DFT results

Calculations on magnesium hafnate in R32 with hybrid DFT (HSE06) yield a calculated band gap of 5.35 eV. Measurements on unstrained SiP (Cmc21) find a band gap of 1.71 eV. Calculations on silicon phosphide in R3̄m (under biaxial strain of +1% in the (0001) plane) with sX-LDA yield a calculated band gap of 0.57 eV.